Simulation summary

Within GGA-PBEsol, ordered Ba₀.₇₅Sr₀.₂₅InN in #107 is found to have an incompressibility of 55 GPa.
Within r2SCAN+D3(BJ), ordered Mg₀.₄Zn₀.₆S₀.₂Se₀.₈ in #160 (biaxial ε∥ = -1.6%, (10-10) plane) is found to have an E_strain of 3.921 meV per atom and an average in-plane normal stress (+ tensile, − compressive) of -1.719 GPa.
Within r²SCAN, ordered Cd₀.₅Zn₀.₅Se₀.₅Te₀.₅ in #160 (biaxial ε∥ = +0.8%, (10-10) plane) is found to have an average volume per atom of 29.0 Å3/atom.
MgHgZnS3 in P3m1 was studied in r²SCAN, where its average lattice thermal conductivity at 300 K equals 2.305 W/(m·K), its lattice thermal conductivity perpendicular to the c axis at 300 K equals 2.926 W/(m·K), its c-axis component of the lattice thermal conductivity tensor at 300 K equals 1.062 W/(m·K) and its Tr(κL)/3 at 300 K with zero isotopic mass variance equals 2.365 W/(m·K).
Y₃ScO in #221 was studied in HISS (remark: without LO-TO splitting), where its highest-frequency Γ mode without LO–TO splitting equals 295 cm^-1.
antiferroelectric NaCN was studied in TASK, where its theoretical band gap equals 6.46 eV.
AlCoIrNi in Pmmm was studied in HISS (remark: doubtful: it relaxed to a cell whose proportions differ from the given one's by over 8%), where its theoretical band gap equals 0.00 eV.
Within HSE, CaMgCd2O4 in Cmmm is found to have an effective mass of electrons of 0.23 m₀.
FeSi-type CoSi was studied in LDA, where its average volume per atom equals 10.3 Å3/atom.
Rb₂PdOSe in #44 was studied in MVS, where its theoretical band gap equals 1.10 eV.
Within r²SCAN, orthorhombic MgSiN₂ in #33 (biaxial ε∥ = +1.5%, (100) plane) is found to have a static relative permittivity of 8.6. Experiment gives unstrained MgSiN2 (Pna21) a static permittivity of 10 (powder).
CaBiS2Br in C2/m was studied in r²SCAN, where its average distance between Ca and its 6 nearest neighbours equals 2.847 angstrom.
Mg5TaO6 in C2/m was studied in r²SCAN (remark: doubtful: a missing or small moment may come from starting with too little spin, or none), where its min. optical phonon freq. at Γ (imag. as negative) equals 122.0 cm^-1.
VHfCN in #109 was studied in r²SCAN, where its average volume per atom equals 10.6 Å3/atom.
LuNbO4 in Cmc21 was studied in GGA-PBEsol, where its incompressibility equals 102 GPa.
O in #63 (under 3 GPa pressure) was studied in LDA, where its average volume per atom equals 9.4 Å3/atom.